DFT-r2SCAN run on Nb₂Mo₂Se₅S [Pm] finished: density of states within about 0.4 eV of the Fermi energy = 0.374 states/eV per atom, energy of mixing ΔE_mix (reference states: NbMoSe₃ and NbMoS₃, both in space group P21/m) = 26.64 meV per atom
PBE+D3(BJ) run on LaYC₂I₂ [Cm], sheet, N = 2 layers finished: theoretical band gap = 0.00 eV
rev-vdW-DF2 run on (112̄0)-oriented WSiC₂ surface [R3m], thickness t = 9.3 Å finished: WF = 4.78 eV
DFT-PBE run on AgO [P21/c], (001) surface, 5.4 Å film finished: specific surface energy = 0.78 J/m^2
r²SCAN+D3(BJ) run on NbW₂MoS₈ (niobium tungsten molybdenum sulfide) [Pmm2] finished: density of states within about 0.4 eV of the Fermi energy = 0.213 states/eV per atom
HSE06@PBE run on ordered W₀.₂₅Mo₀.₇₅O₃ [Pm] finished: theoretical widest DOS gap near the Fermi level EF = 3.013 eV, theoretical energy gap between occupied and unoccupied states = 3.013 eV
DFT-PBEsol run on ThAgPO [P4/nmm] finished: cell volume per atom = 16.8 A^3/atom
DFT-r2SCAN run on 3R-niobium disulfide, sheet, 1 ML finished: density of states within about 0.2 eV of the Fermi energy = 0.841 states/eV per atom
DFT-PBEsol run on Ag-Cu-Sn compound AgCuSn [I4/mmm], (001)-oriented surface, thickness t = 12.6 Å finished: density of states within about 0.2 eV of the Fermi energy = 0.349 states/eV per atom
DFT-PBEsol run on Ag2In5 [C2/m] finished: shortest interatomic distance d_min = 2.998 Å
DFT (LDA) run on face-centered cubic gold finished: lattice constant a = 4.055 Å, mass density = 19.62 g/cm^3, average nearest-neighbor distance = 2.867 Å, average distance from Au to its 12 nearest neighbors = 2.867 Å [measured: a = 4.08 Å (fcc), density = 19.32 g/cm³ (ccp, 293 K)]
DFT (LDA) run on LiNbS₃ (lithium niobium sulfide) [R3c], (112̄0)-oriented surface, thickness t = 6.3 Å (remark: doubtful: it includes the strain energy of another functional's geometry) finished: specific surface energy = 0.53 J/m^2